Calculated properties

According to MS-B86bl, Ag<sub>2</sub>HfSe<sub>3</sub> (space group Imm2, orthorhombic) has a formation enthalpy of -0.53 eV/atom.
According to HSE06+BSE, cesium hexafluorozirconate (space group P-3m1, trigonal) has a lowest direct exciton binding energy of 3.415 eV, an optical gap (lowest bright exciton) of 6.713 eV and a n(589 nm) with excitonic effects of 1.618.
At the WC level, ZnGaAlSe<sub>3</sub>Te (space group P1, triclinic) shows a directional harmonic mean hole mass ⟨1/m<sub>h</sub>*⟩⁻¹ of 0.308 m0.
According to SevenNet-l3i5 (machine-learned potential), HfWTi<sub>2</sub>Si<sub>4</sub> (space group Pmm2, orthorhombic) has a K<sub>0</sub> of 139 GPa.
According to r²SCAN+rVV10, InAl3P3Sb (space group Pmm2) (-1.5% biaxial strain in the (001) plane) has an atomic volume of 23.3 A^3/atom.
At the PBEsol level, InSnSb (space group P3m1) (on the lattice of AuSnSb) shows a minimum optical phonon frequency ω<sub>min</sub> at the Γ point (imaginary modes negative) of 119.2 cm⁻¹.
According to r²SCAN+D4, Al2Se2S (space group Cm) (remark: doubtful: it includes the strain energy of another functional's geometry) has an E<sub>mix</sub> (ref. Al<sub>2</sub>Se<sub>3</sub> and Al<sub>2</sub>S<sub>3</sub>, both P3m1) of 5.932 meV atom⁻¹.
According to PET-OMat-S (machine-learned potential), TaSi4C5 (space group P3m1) (remark: doubtful: the cell is unstable against strain in DFT) has a c<sub>44</sub> of 83.98 GPa, an isotropic Poisson ratio (VRH) of 0.240, a polycrystalline longitudinal sound velocity of 8.416 km s⁻¹, an isotropic aggregate V<sub>S</sub> of 4.920 km s⁻¹ and a Debye temperature from elastic constants of 725.0 K.
At the PBEsol level, Ta3Pd (space group Pm-3n) shows a density of states N(E) averaged over approximately E<sub>F</sub> ± 0.2 eV of 1.068 states/eV per atom, a Voigt–Reuss–Hill shear modulus of 92.80 GPa, a Young's modulus (Voigt–Reuss–Hill average) of 244.6 GPa, a c<sub>11</sub> of 428.9 GPa, a c<sub>12</sub> of 121.0 GPa and a c<sub>44</sub> of 65.30 GPa.
According to PET-OMAD-S (machine-learned potential), ruthenium diselenide (space group Pa-3, cubic) has a formation enthalpy of -0.49 eV/atom. Measurements on it find a formation enthalpy of -162.1 kJ/mol (298.15 K, static decomposition pressures).
At the HSE06+BSE level, LaHBrI (space group R3m, rhombohedral) (at p = 2 GPa) (remark: doubtful) shows a lowest direct exciton binding energy of 0.386 eV and a n(589 nm) with excitonic effects of 2.414.
According to HSE06, Be<sub>4</sub>Si<sub>3</sub>CN<sub>8</sub> (space group C2, monoclinic) (ε = -3.6% along [001], all other strain components zero) has a calculated smallest direct gap of 5.049 eV.
According to LDA, Cd<sub>2</sub>HgS<sub>2</sub>Te (space group Imm2, orthorhombic) has a formation enthalpy of -0.46 eV/atom.
According to GLLB-SC, Hg<sub>2</sub>Zn<sub>4</sub>S<sub>3</sub>Se<sub>3</sub> (space group P3m1, trigonal) (uniaxial [0001] strain of +2%) has a calculated smallest direct gap of 1.185 eV.
According to r²SCAN+SOC, wolframite-type scandium tantalate (space group P2/c, monoclinic) (uniaxial [010] strain of -2%) has an elastic strain energy of 2.604 meV atom⁻¹ and a uniaxial stress σ (positive in tension) of -3.579 GPa.
At the PBEsol level, NbVW (space group P4/nmm, tetragonal) shows a c<sub>33</sub> of 331.4 GPa, a c<sub>44</sub> of 31.26 GPa, a ħω_p (directional average) of 6.585 eV, an ab-plane unscreened plasma frequency of 7.237 eV, an ω<sub>p</sub> ∥ c of 5.034 eV and a ρ<sub>0λ</sub> averaged over transport directions of 5.978 10⁻¹⁶ Ω m².
According to r2SCAN, RaNiBr<sub>6</sub> (space group R-3m, rhombohedral) has a minimum optical phonon frequency ω<sub>min</sub> at the Γ point (imaginary modes negative) of -26.55 cm⁻¹.
According to rev-vdW-DF2, Sr<sub>7</sub>CaP<sub>4</sub> (space group R3m, rhombohedral) has a density of states N(E) averaged over approximately E<sub>F</sub> ± 0.4 eV of 0.526 states/eV per atom, a max. Γ phonon freq. (computed cell) of 260.3 cm⁻¹ and an E<sub>mix</sub> (ref. Sr<sub>2</sub>P and Ca<sub>2</sub>P, both R-3m) of 1.814 meV atom⁻¹.
At the r2SCAN level, Pb2Cd2S3Te (space group Cm) shows a formation enthalpy of -0.61 eV/atom.
According to DD-r²SCANH, Mg2Zn3O5 (space group I-4m2) has a calculated energy band gap of 4.11 eV. In the lab, Zn0.6Mg0.4O (alloy, wurtzite, P63mc) shows an optical gap of 4.35 eV (film, 298 K, approximate, excitonic absorption edge, barrier layers, optical transmittance).
According to r²SCAN+D3(BJ)-ATM, calcium peroxide (space group Pna2<sub>1</sub>, orthorhombic) (-1% (001) biaxial strain) has an elastic strain energy of 1.273 meV atom⁻¹ and an average in-plane stress (tensile positive) of -1.667 GPa.
At the PBEsol level, KRbNa<sub>2</sub>S<sub>2</sub> (space group P4mm, tetragonal) shows a static k value of 9.1.
According to rVV10, AsSeCl (space group P2<sub>1</sub>/m, monoclinic) has a Voigt–Reuss–Hill shear modulus of 13.74 GPa, a Young's modulus (Voigt–Reuss–Hill average) of 35.36 GPa, an isotropic Poisson ratio (VRH) of 0.287 and a directional harmonic mean hole mass ⟨1/m<sub>h</sub>*⟩⁻¹ of 1.793 m0.
According to MS-PBEl, RuCo<sub>2</sub>GeSi<sub>2</sub> (space group P4mm, tetragonal) has a density of states N(E) averaged over approximately E<sub>F</sub> ± 0.2 eV of 0.214 states/eV per atom, a degree of spin polarisation around E<sub>F</sub> of 18.37 % and a maximum atom-resolved spin moment of 0.945 μ_B.
At the r²SCAN+D3(BJ) level, CdMg<sub>5</sub>S<sub>5</sub>Se (space group P3m1, trigonal) (remark: doubtful: it includes the strain energy of another functional's geometry) shows a formation enthalpy of -1.52 eV/atom.
According to PBEsol, HfTi2V6Mn3 (space group Immm) (-3.6% biaxial strain in the (001) plane) has a minimum optical phonon frequency ω<sub>min</sub> at the Γ point (imaginary modes negative) of 137.2 cm⁻¹.
According to vdW-DF, InGaSe<sub>2</sub> (space group P3m1, trigonal) (+4.5% shear, axes [11-20] and [0001]) has a calculated smallest direct gap of 0.218 eV.
At the PBEsol level, V4As2CN (space group P-3m1) (on the lattice of V4Au2CN) shows a density of states N(E) averaged over approximately E<sub>F</sub> ± 0.2 eV of 1.033 states/eV per atom.
At the HSE06 level, W<sub>3</sub>Mn (space group Cmmm, orthorhombic) shows a density of states N(E) averaged over approximately E<sub>F</sub> ± 0.2 eV of 0.415 states/eV per atom, a degree of spin polarisation around E<sub>F</sub> of 31.91 % and a maximum atom-resolved spin moment of 3.969 μ_B.
At the mBEEF level, Na2In3Br4Cl (space group C2/m) (remark: doubtful: it includes the strain energy of another functional's geometry) shows a formation enthalpy of -1.20 eV/atom.
According to r²SCAN+SOC, Cu<sub>2</sub>HgSnS<sub>4</sub> (space group I-42m, tetragonal) (-1.5% (001) biaxial strain) has an atomic volume of 21.0 A^3/atom.
At the r²SCAN+D3(BJ) level, BiSbSTeSe (space group Cm, monoclinic) ((100)-plane biaxial strain: +2%, cell clamped out of plane) (remark: without LO-TO splitting) shows a highest optical phonon frequency at Γ of 224 cm⁻¹.